DFT results

| formula | symmetry | system | experimental value | functional | remark | result |
|---|---|---|---|---|---|---|
| LiAgNb2O6 | R3 | - | - | HSE | - | theoretical bandgap 3.8 eV |
| CdPbAs2 | P-4m2 | on the lattice of CdSnAs2 | - | HSEsol | - | theoretical bandgap 0.0 eV |
| NiRhAl₃ | Cmcm, No. 63 | - | - | DFT-LDA | doubtful: it includes the strain energy of another functional's geometry | formation enthalpy -0.7 eV per atom |
| NbWSeTe3 | P3m1 | - | - | HSE | doubtful: it includes the strain energy of another functional's geometry | formation enthalpy -0.4 eV per atom |
| Ag2ZnCl4 | I-42m | - | - | GGA-PBEsol | - | volume per atom 27 Å^3/atom |
| AlGeS | R-3m | - | - | HSE06+D3(BJ) | - | theoretical bandgap 1.0 eV |
| Sr₃STe₂ | I4/mmm, No. 139 | - | - | GGA-PBEsol | - | formation enthalpy -1.8 eV per atom |
| SrAgGaN | P4/nmm, No. 129 | - | - | PET-MAD-S 1.6 (machine-learned potential) | - | formation enthalpy -0.5 eV per atom |
| HgAl₂Se₂ | R-3m, No. 166 | - | - | DFT-LDA | doubtful: it relaxed to a cell whose proportions differ from the given one's by over 8% | theoretical Eg^dir 0.927 eV |
| CdHg₃S₄ | I-42m, No. 121 | - | - | r²SCAN | - | ρ 6.759 g cm⁻³; mean nearest-neighbor separation 2.553 Å; lattice constant a 5.915 Å; unit-cell edge length c 11.83 Å; average Cd-site bond length (4 nearest neighbors) 2.545 Å |
| GaAl₃P₂Sb₂ | Cm, No. 8 | - | - | GGA-PBEsol | - | theoretical bandgap 0.5 eV |
| Tl₂H₂I₃Br | Fmm2, No. 42 | - | - | AFQMC | - | cohesive energy Ec 2.302 eV per atom |
| NaCd2InSe3S | Cm | on the lattice of NaCd2GaSe3S | - | GGA-PBEsol | - | lowest ω_opt(Γ) (< 0 if imaginary) 35.15 cm⁻¹ |
| ZrSiC₂ | P3m1, No. 156 | at 7.5 GPa | - | r²SCAN | - | lattice constant a 3.330 Å; unit-cell edge length c 5.338 Å; ρ 4.643 g cm⁻³; mean nearest-neighbor separation 1.930 Å; minimum distance from Si to its nearest neighbors 1.832 Å; distance from silicon to the furthest atom in its first coordination sphere 1.983 Å |
| SnSiGe₂ | P3m1, No. 156 | +2% biaxial strain in the (0001) plane | - | r²SCAN | doubtful: the k-mesh, or the interpolation on it, may be too coarse | mean density of states in a window of roughly ±0.2 eV centred on EF 0.040 states/eV per atom |
| Rb3TeF | Pm-3m | +3% biaxial strain in the (001) plane | - | GGA-PBEsol | - | lowest ω_opt(Γ) (< 0 if imaginary) 39.58 cm⁻¹ |
| hexagonal yttrium disilicide | - | - | - | AM05 | - | mean density of states in a window of roughly ±0.2 eV centred on EF 0.579 states/eV per atom; mean Fermi velocity ⟨vF⟩ 7.015 10⁵ m/s |
| K₂Na₂ThS₄ | C2/m, No. 12 | - | - | r2SCAN+D4+SOC | doubtful | electron band mass 1.11 m_0 |
| Sn₅SiAs₆ | Cm, No. 8 | - | - | PET-MAD-S 1.6+D3(BJ) (machine-learned potential) | - | volume per atom 27 Å^3/atom |
| LiMgPtSn | F-43m, No. 216 | - | volume 16.36 Å³/atom (diffraction) | HSE | - | volume per atom 17 Å^3/atom |
| TiWGe4 | F222 | - | - | DFT-LDA | - | theoretical bandgap 0.0 eV |
| CdTl₄Sb₄Se | R3m, No. 160 | - | - | PET-MAD-S 1.6 (machine-learned potential) | - | lowest ω_opt(Γ) (< 0 if imaginary) 17.99 cm⁻¹ |
| orthorhombic lanthanum orthotantalate | - | +2% uniaxial strain along [010] | unstrained LaTaO4 (Cmc21): volume 13.63 Å³/atom (diffraction) | r²SCAN | - | volume per atom 14 Å^3/atom |
| cubic BaFeO3 | Pm-3m | +1.2% biaxial strain in the (111) plane | - | PET-OMat-S (machine-learned potential) | - | strain energy 2.979 meV atom⁻¹; average in-plane stress (σxx + σyy)/2 (tensile > 0) 2.965 GPa |
| Zr6Cr3Ir2Pd | Cmmm | - | - | r2SCAN+rVV10 | - | mean density of states in a window of roughly ±0.4 eV centred on EF 0.655 states/eV per atom; spin polarization near EF -41.35 %; maximum local spin moment 2.255 Bohr magnetons |
| In2Al2AsSb3 | P3m1 | - | - | r²SCAN | - | lowest ω_opt(Γ) (< 0 if imaginary) 33.04 cm⁻¹; directionally averaged lattice thermal conductivity κL at 300 K 14.91 W/(m K); in-plane (⊥ c) lattice thermal conductivity at 300 K 17.12 W/(m K); c-axis lattice thermal conductivity at 300 K 10.51 W/(m K); direction-averaged lattice contribution to the thermal conductivity at 300 K with every element isotopically pure 15.05 W/(m K) |
| Pb₂AlTaO₆ | Fm-3m, No. 225 | on the lattice of Ba2AlTaO6 | - | r2SCAN+rVV10 | - | theoretical bandgap 3.2 eV |
| TaNbCN | Pmm2, No. 25 | on the lattice of TaWCN | - | HSE | - | mean density of states in a window of roughly ±0.2 eV centred on EF 0.397 states/eV per atom; mean Fermi velocity ⟨vF⟩ 4.791 10⁵ m/s |
| CaAu2P4 | I4/mmm | - | - | GGA-PBEsol | - | formation enthalpy -0.2 eV per atom |
| AgLiCdSiS₄ | I-4, No. 82 | - | - | mBJ | - | electron band mass 0.34 m_0 |
| HfTi₂PtS₈ | C2/m, No. 12 | - | - | r²SCAN | - | hole conductivity effective mass (directional harmonic mean) 0.586 m_0; shear modulus (VRH average) 29.93 GPa; polycrystalline Young's modulus (Hill) 74.72 GPa; Poisson's ratio (Voigt–Reuss–Hill average) 0.248; speed of sound (longitudinal, polycrystalline) 4.274 km s⁻¹ |
| Pb4Se3S5 | Cm | - | - | HSE | doubtful | theoretical bandgap 0.5 eV |